[DFT-r2SCAN] MgSeSrTe (space group R3m, no. 160): calculated energy band gap = 2.45 eV
[DFT-PBE] Ba2O6SnZr (space group P4/mmm, no. 123): calculated energy band gap = 1.93 eV [measured: BaZr0.5Sn0.5O3 (alloy, Pm-3m): band gap 4.2 eV (UV-vis diffuse reflectance at room temperature)]
[GW (G0W0 from PBE)] AsBaIPb (space group Pmm2, no. 25): calculated energy band gap = 0.76 eV
[PBE+D3(BJ)] NbWS2Se2 (space group P-6m2), on the lattice of ReWS2Se2: calculated energy band gap = 0.00 eV
[DFT-PBE] GeBi2Te4, sheet, +3% biaxial strain in its plane (remark: doubtful: the gap is so narrow that the bands may be crossed or inverted): calculated energy band gap = 0.04 eV
[PW91] TaNbV2N4 (space group Pmm2), +3% biaxial strain in the (001) plane: calculated energy band gap = 0.00 eV
[revPBE] AlCsMo2O8 (space group P-3m1, no. 164), under 1.5 GPa pressure: calculated energy band gap = 3.89 eV
[PBE+D3(BJ)] HfO2 (space group P-3m1, no. 164): calculated energy band gap = 4.55 eV [measured: HfO2 (phase not stated): band gap 6.0 eV (gate dielectric)]